compound, symmetry, case, method, V/N [Å³/atom], experiment
Cu2SnS3, Cm, -2% uniaxial strain along [100], PBEsol, 19.5, unstrained Cu2SnS3 (Cc): volume = 20.11 Å³/atom (diffraction)
copper manganese antimonide CuMnSb, I-4m2, -, PBE, 18.8, -